DFT results

crystal  symmetry  system  method  remark  result  experiment
BaHfO$_2$  R3m  -  PBE  doubtful  N(E) within ~0.2 eV of E$_F$ 0.235 states/eV per atom  -
ordered InGa$_{0.5}$Al$_{0.5}$O$_3$  R3  Cd$_\text{In}$ defect (site 2 of 2), 1 in 8  PBE+D3  -  largest local spin magnetic moment μ$_{spin}$ 0.123 μB  -
CuRh$_3$  Pm-3m  -  PET-MAD-S 1.6 (machine-learned potential)  -  mean atomic volume 13.3 A^3/atom  -
Rh$_3$Si$_2$  P-3m1  Co$_\text{Rh}$ defect (12-fold site), 1 in 18  r²SCAN  -  a 3.954 angstrom; lattice parameter c 5.039 angstrom; mean dopant-site bond length (CN = 12) 2.618 angstrom; relative change in mean atomic volume -1.006 %  -
BN  P-6m2  free-standing 2D crystal, 2 layers  HSE06  -  theoretical lowest direct band-gap energy E$_{dir}$ 5.956 eV  BN (hexagonal layered, P63/mmc): smallest direct gap 6.36 eV (film, 300 K, photocurrent excitation spectroscopy)
Al$_4$As$_5$Ga$_2$P  P3m1  Be$_\text{Al}$ defect (site 1 of 4), 6.25% Be  PBEsol  doubtful  theoretical widest gap in the density of states around E$_F$ 1.009 eV  -
hexagonal AlPdY  P-62m  -  r²SCAN+rVV10  -  formation energy -0.91 eV per atom  -
wolframite-type ScTaO4  P2/c  (010) surface, 17.0 Å film  r²SCAN+D3(BJ)  -  theoretical lowest direct band-gap energy E$_{dir}$ 4.598 eV  -